When NaCu3Ti4O12 in Im-3 is calculated with r²SCAN, the bulk modulus is 225 GPa.

We ran G0W0 with the Bethe-Salpeter equation (from r2SCAN) on Al2MgO4 spinel and found that its calculated optical gap by G0W0 and the Bethe-Salpeter equation is 8.17 eV, its energy of the lowest direct exciton by G0W0 and the Bethe-Salpeter equation is 8.17 eV and its calculated binding energy of the exciton that the optical gap counts is 0.57 eV.

We ran r²SCAN on ScLi4F7 in F-43m and found that its density is 2.31 g/cm³, its energy above competing phases is 21 meV/atom and its cohesive energy is 4.89 eV/atom.

When CuTiSiAs in P4/nmm is calculated with optB86b-vdW, the net magnetic moment is 0.00 μB per atom.

When BaCaSn in Pnma is calculated with HSE, the calculated least direct gap is 0.69 eV, the density is 4.28 g/cm³ and the energy above competing phases is -60 meV/atom.

When RuCdBa2O6 in C2/m is calculated with r²SCAN, the net magnetic moment is 0.20 μB per atom.

We ran derived from DFT (r2SCAN) on Li5TiAs3 in C2/c and found that its band gap of the r2SCAN run from which G0W0 starts is 0.79 eV.

When Ag2I3Br in P21/m is calculated with AMSET (on r2SCAN's bands), the mobility of electrons in the cell is 27.7 cm²/(V s) and the mobility of holes in the cell is 4.9 cm²/(V s).

Measurements on AgKSe (P4/nmm) find a density of 4.84 g/cm³ (PbFCl type, X-ray density, X-ray diffraction). When AgKSe in P4/nmm is calculated with r2SCAN+rVV10, the density is 4.93 g/cm³, the energy above competing phases is 8 meV/atom and the cohesive energy is 3.06 eV/atom.

In experiments on InKSe2 (C2/c), the band gap is 2.71 eV (film, UV/visible spectroscopy). We ran HSE on InKSe2 in Fdd2 and found that its calculated least direct gap is 2.41 eV and its density is 3.92 g/cm³.

We ran HSE on Rb3BAs2 in C2/c and found that its formation energy is -0.38 eV per atom.

In the lab, V2O3 (R-3c) shows an ordered moment of 1.2 μB (for V). We ran r²SCAN on corundum-type V2O3 in R-3c (remark: the magnetic order is undecided) and found that its largest atomic moment is 1.37 μB and its magnetisation is 0.00 T.

We ran r2SCAN+U on MnKPO4 in P-1 and found that its volume is 15.0 Å³ per atom.

We ran r²SCAN on the (01-18) Hf4CN3 surface in R-3m and found that its work function is 2.33 eV.

When Mn2Mg11O13 in Immm is calculated with r2SCAN+U, the volume is 9.6 Å³ per atom.

When α-Sr2VO4 in I4/mmm is calculated with r2SCAN+DMFT at 600 K, the magnetic ions' share of the states at the poorer edge of the gap by DMFT, taken as 0 if there is no gap or a wide band sets it is 0.00 %.

When MgBa2Te3 in Pnma is calculated with r²SCAN, the shear modulus is 17 GPa and the Young's modulus is 44 GPa.

We ran r2SCAN+rVV10 on zinc-blende GaSb in F-43m and found that its volume is 28.4 Å³ per atom.

We ran r²SCAN on TiCr2O5 in Cmcm and found that its calculated band gap is 1.49 eV.

As measured, WMgO4 (P2/c) has a formation enthalpy of -1518.3 kJ/mol (298 K, drop solution calorimetry). We ran r²SCAN on monoclinic WMgO4 and found that its formation energy is -2.65 eV per atom.

We ran r2SCAN+U on VBa2O4 in P21/c and found that its capacity on filling it with Li is 68 mAh/g.

We ran AFQMC on cohesion (against r2SCAN+rVV10) on In2SnTe in I-42d and found that its correction by AFQMC to the cohesive energy is -0.08 eV per atom.

When Er2O2S in P-3m1 is calculated with HSE (remark: 4f levels left out), the calculated least direct gap is 4.27 eV.

We ran r²SCAN on the (100) foordite Nb2SnO6 surface and found that its ionization potential is 5.45 eV.

When Fe7Hf2 in C2/m is calculated with r2SCAN+DMFT at 600 K with a fixed double counting, paramagnetic, the paramagnet's gap by DMFT is 0.0 eV, the largest instantaneous local moment along one axis by DMFT is 2.16 μB and the paramagnet's largest lasting local moment along one axis by DMFT is 1.32 μB.

When La2CuAu2 in C2/m is calculated with r²SCAN, the formation energy is -0.70 eV per atom.

When Ga2Si2O7 in C2/c is calculated with DD-r2SCANH with spin-orbit coupling, the excess of the least direct gap over the band gap by DD-r2SCANH is 0.00 eV.

When NaInW2O8 in P2/c is calculated with r²SCAN, the net magnetic moment is 0.00 μB per atom.

When HfCoAs in Pnma is calculated with r2SCAN+rVV10, the volume is 14.5 Å³ per atom.

We ran HSE06+D3 on AlSbSe3 in Pmc21 and found that its calculated least direct gap is 2.17 eV and its density is 5.14 g/cm³.

We ran r2SCAN+rVV10 on AlAg3F6 in C2/m and found that its bulk modulus is 82 GPa.

We ran r2SCAN+U on VY3O6 in R-3 and found that its formation energy is -3.60 eV per atom.